Calculated properties

Fe₃Co₂Ni in P4/mmm, +1.5% biaxial strain in the (001) plane by PBE → length of lattice vector a 2.909 angstrom, lattice constant c 8.210 angstrom, theoretical density 8.226 g/cm³, average nearest-neighbour interatomic distance 2.465 angstrom, shortest bond length from Co to its first coordination sphere 2.459 angstrom, maximum distance from Co to its first-shell neighbors 2.909 angstrom
KAgV3O7 in Fmmm by r2SCAN → largest atomic spin magnetic moment 1.130 μ_B
MoVN₂ in P4/mmm, at 20 GPa by PBEsol → average volume per atom 8.8 Å^3/atom
diaspore-type HGaO₂ by PET-OMAD-S+D3(BJ) (machine-learned potential) → average volume per atom 8.0 Å^3/atom; vs measured: volume 8.19 Å³/atom (diffraction)
zirconium(IV) sulfide in P3̄m1, at 3 GPa by r²SCAN+rVV10 → computed minimum direct band gap 1.582 eV
Hf3TiO8 in P-43m by PBEsol → average volume per atom 10.6 Å^3/atom
InAlN2 in Pna21, -1% uniaxial strain along [010] by LDA → me* 0.21 m₀
tetragonal titanium dihydride by PBEsol → formation enthalpy -0.60 eV/atom; vs measured: formation enthalpy -144.3 kJ/mol, or -0.4985 eV/atom (298.15 K)
B2 CoGa in Pm3̄m by LDA → DOS near EF (about ±0.2 eV) 0.597 states/eV per atom, mean magnitude of the group velocity on the Fermi surface 2.671 10⁵ m/s
MgHg₂S₂Se in P3m1 by PBEsol (remark: without LO-TO splitting) → highest optical phonon frequency at Γ 310 1/cm
ZrSeTe, isolated sheet by HSE06 (remark: doubtful) → E_vac − E_CBM 5.01 eV
wurtzite InP in P63mc by PBE → compression modulus 60 GPa; vs measured: InP (cubic, F-43m): bulk modulus 71 GPa
LiAg₂SbI₆ in P4/m by PBE (remark: doubtful: the gap is so narrow that the bands may be inverted) → me* 0.04 m₀
Ga₃AlN₄ in P4̄3m, +3% biaxial strain in the (110) plane by GFN1-xTB (tight binding) → average volume per atom 13.3 Å^3/atom
InVO4 in Cmmm by PBE → formation enthalpy -1.86 eV/atom
InGa₃TeSe₃ in P3m1, at 3 GPa by PBE+D3(BJ) → lowest zone-centre optic mode frequency (negative when imaginary) 26.90 1/cm
YBiIn₂O₆ in P3̄m1, +1.5% biaxial strain in the (0001) plane by PBEsol → me* 0.50 m₀
B20 iron monosilicide, +0.8% biaxial strain in the (001) plane by r2SCAN → average volume per atom 10.8 Å^3/atom
MgZn₃O₄ in Pm by PBEsol → average volume per atom 11.9 Å^3/atom
TaVO₅ in Pmn2₁, -1.5% biaxial strain in the (100) plane by PBE → maximum distance from Ta to its first-shell neighbors 2.106 angstrom, lattice strain perpendicular to the (100) planes 1.173 %
ScIn₂GaN₄ in Cmmm, +2.4% biaxial strain in the (001) plane by PBE → maximum distance from In to its first-shell neighbors 2.349 angstrom, lattice strain perpendicular to the (001) planes -2.007 %
MnP-type nickel monosilicide in Pnma, +1.5% shear strain between [010] and [100] by PBEsol → DOS near EF (about ±0.2 eV) 0.264 states/eV per atom, energy difference ΔE with respect to the unstrained lattice 1.174 meV per atom, τ 2.117 GPa
Fe₂Co₃Au₃ in Pmmm by MACE-MPA-0 (machine-learned potential) → formation enthalpy 0.17 eV/atom
In2Ga2AlP5 in R3m, -3.6% biaxial strain in the (0001) plane by GFN1-xTB (tight binding) → average volume per atom 22.4 Å^3/atom